DFT results

Sn2GeSiO8 (C2/m, No. 12)
functional: PET-OMAD-S (machine-learned potential)
volume per atom: 10 Å^3/atom

InGa3N2As2 (R3m)
functional: r²SCAN
volume per atom: 18 Å^3/atom

Al4SnSiS2 (I-4)
functional: r²SCAN
volume per atom: 23 Å^3/atom

LiLuTe2 (P-3m1, No. 164)
functional: MACE-MPA-0 (machine-learned potential)
volume per atom: 28 Å^3/atom

CsLaSeTe (R3m)
functional: r²SCAN
volume per atom: 40 Å^3/atom

MgCd2S2Te (Imm2, No. 44)
functional: PET-OMAD-S (machine-learned potential)
volume per atom: 27 Å^3/atom

Hf2Zr2Se3S2Te3 (Pm, No. 6)
functional: r2SCAN+D3(BJ)
volume per atom: 27 Å^3/atom

TaCr2Mn (F-43m, No. 216), (111) plane strained biaxially by +1.2%
functional: HSE06
volume per atom: 13 Å^3/atom

ordered Ge0.5Si0.5C (R3m, No. 160), uniaxially strained by -1% along [0001]
functional: GFN1-xTB (tight binding)
volume per atom: 12 Å^3/atom

stannite Cu2HgGeS4 (I-42m, No. 121), (110) plane strained biaxially by +1%
functional: PET-OMAD-S (machine-learned potential)
volume per atom: 20 Å^3/atom
lab value: unstrained Cu2HgGeS4 (I-42m): volume = 19.84 Å³/atom (diffraction)

Ag4AuSn (C2, No. 5)
functional: PET-MAD-S 1.6 (machine-learned potential)
volume per atom: 18 Å^3/atom

CaClI (C2/m, No. 12)
functional: rVV10
volume per atom: 34 Å^3/atom

RbTcF6 (Fm-3m, No. 225), (110) plane strained biaxially by +3%
functional: r²SCAN
volume per atom: 26 Å^3/atom

Hf5S2Se6Te2 (P3m1)
functional: vdW-DF3-opt1
volume per atom: 25 Å^3/atom

ZnAl2HfN4 (I-42m, No. 121)
functional: PET-MAD-S 1.6 (machine-learned potential)
volume per atom: 12 Å^3/atom

Ba2Sr2Ti2Se5S3 (P1, No. 1)
functional: PBEsol
volume per atom: 28 Å^3/atom

Pb3ZnSe2Te2 (R3m, No. 160)
functional: HSE06
volume per atom: 30 Å^3/atom

Ba2BO3Cl (P-3m1, No. 164)
functional: PBEsol
volume per atom: 19 Å^3/atom

Li3LuAs2 (P-3m1, No. 164)
functional: PET-MAD-S 1.6 (machine-learned potential)
volume per atom: 17 Å^3/atom

NbV3Ni8 (Immm, No. 71), (001) plane strained biaxially by -0.5%
functional: PBEsol
volume per atom: 12 Å^3/atom

Ta2MoAlN2 (P4/nmm, No. 129)
functional: PET-MAD-S 1.6 (machine-learned potential)
volume per atom: 12 Å^3/atom

ScAs3Se6 (R3m, No. 160)
functional: PET-OMAD-S+D3(BJ) (machine-learned potential)
volume per atom: 21 Å^3/atom

HfZrTi8Mn2 (P-1, No. 2)
functional: PBEsol
volume per atom: 16 Å^3/atom

TlBiF4 (R-3m)
functional: r²SCAN
remark: doubtful: two programs disagree under PBEsol
volume per atom: 18 Å^3/atom